First-principles data

Compound	Symmetry	Method	Calculated min. direct gap [eV]	lab value
CsMnO(TeO$_{3}$)	C2/m, #12	PBE+U	2.31	-
KBiP2S6	P21	HSE06	3.14	band gap 2.3 eV (powder, 295 K, UV-vis diffuse reflectance)